With r2SCAN, we obtain for LaFeH3 (Pm-3m) a theoretical energy gap of 0.0 eV.
With r²SCAN+rVV10, we obtain for Sr8Fe2Sb2S7 (C2/m) a theoretical energy gap of 0.0 eV.
As measured, PbF2 (Fm-3m) has a band gap of 5.84 eV (298 K, reflectance). Calculations on alpha-PbF2 (Pnma) with HSE06 yield a theoretical energy gap of 5.5 eV.
With HSE06, we obtain for NaSr2Sb (Fm-3m) a theoretical energy gap of 0.0 eV.
With HSEsol, we obtain for CsZnSb (P63/mmc) a theoretical energy gap of 1.1 eV.
Calculations on Li2HgO2 (R-3) with HSE06 yield a theoretical energy gap of 3.7 eV.
Calculations on Fr2SeBr6 (Fm-3m) with HSE06 yield a theoretical energy gap of 2.5 eV.
With r²SCAN+rVV10, we obtain for GaSi2As (I-42d) a theoretical energy gap of 0.7 eV.
With DD-r²SCANH with spin-orbit coupling, we obtain for Na3AgBi2O6 (C2) a theoretical energy gap of 2.7 eV.
Calculations on K4PbO4 (I-42m) with HSE06 yield a theoretical energy gap of 3.2 eV.
When Na2Nb4O11 (C2/c) is measured, the band gap is 3.6 eV (powder). With r2SCAN, we obtain for Na2Nb4O11 (C2/m) a theoretical energy gap of 2.0 eV.
Calculations on Li3ZrZn4 (I-42d) with r2SCAN yield a theoretical energy gap of 0.0 eV.
Calculations on CoF (P1) with r²SCAN+U yield a theoretical energy gap of 1.5 eV.
With r2SCAN, we obtain for YNiMn2O6 (Pc) a theoretical energy gap of 0.0 eV.
With r2SCAN, we obtain for Fe6NiZnC (I-4m2) a theoretical energy gap of 0.0 eV.
Experimentally, GaP0.5As0.5 (alloy, F-43m) has a band gap of 2.05 eV. With HSE06, we obtain for chalcopyrite Ga2AsP (I-42d) a theoretical energy gap of 2.0 eV.
With PBEsol, we obtain for CeThN3 (P21/c) a theoretical energy gap of 0.1 eV.
Calculations on Sr2CaGeH2 (Cmcm) with r²SCANh yield a theoretical energy gap of 1.1 eV.
With PBE, we obtain for Cs2PbBr6 (Fm-3m) a theoretical energy gap of 0.5 eV.
When RhTeCl (Cm) is measured, the band gap is 0.7 eV (295 K, transmission EELS onset). With HSE06, we obtain for RhTeCl (Pmmn) a theoretical energy gap of 0.0 eV.
Calculations on Li2Y2Ag (P4/nmm) with PBE yield a theoretical energy gap of 0.0 eV.
Calculations on ErIr3B2 (P6/mmm) with r2SCAN (remark: 4f levels left out) yield a theoretical energy gap of 0.0 eV.
With r2SCAN, we obtain for GdOsSi (P4/nmm) a theoretical energy gap of 0.0 eV.
Calculations on RbOCN (P4mm) with HSE06 yield a theoretical energy gap of 5.7 eV.
Calculations on NaHSO4 (P1) with evGW0 yield a theoretical energy gap of 9.7 eV.
Calculations on Mn3FeSe5 (P1) with r2SCAN yield a theoretical energy gap of 0.0 eV.
Measurements on Cs2PdBr6 (Fm-3m) find a band gap of 1.6 eV. Calculations on vacancy-ordered double perovskite Cs2PdBr6 (Fm-3m) with an optimally tuned hybrid with spin-orbit coupling yield a theoretical energy gap of 2.6 eV.
Calculations on GaCrF6 (R-3) with PBE yield a theoretical energy gap of 1.7 eV.
Calculations on ThNTe2 (Cmcm) with rev-vdW-DF2 yield a theoretical energy gap of 0.0 eV.
Calculations on FrCuNpTe3 (P2_1/m) with HSE06 yield a theoretical energy gap of 0.0 eV.
With r²SCAN+U, we obtain for MgNiCo3O8 (R3m) a theoretical energy gap of 1.2 eV.
Calculations on Cs2CaH2Cl2 (I4/mmm) with HSE06 yield a theoretical energy gap of 5.1 eV.